Compound	Symmetry	experiment	Theory	Average volume per atom [A^3/atom]
Li2FeCrO4	R-3m	-	r2SCAN+U	8.9
Ni(SH)2	R-3	-	r2SCAN	15.3
ordered Sr0.5Ca0.5CO3	P2_1/m	Sr0.5Ca0.5CO3 (Pmc21): volume = 12.24 Å³/atom (diffraction)	r2SCAN	12.5
Li4CuAlSe4	I222	-	r2SCANh	18.7
ZnHfF6	P-31c	-	PBE	14.6
GdMg7	R-3m	-	PBE	24.2
Co4Ni	P4/mmm	-	r2SCAN	10.9
NaV2O4	Cmcm	NaV2O4 (C2/c): volume = 11.58 Å³/atom (293 K, diffraction)	r2SCAN	9.9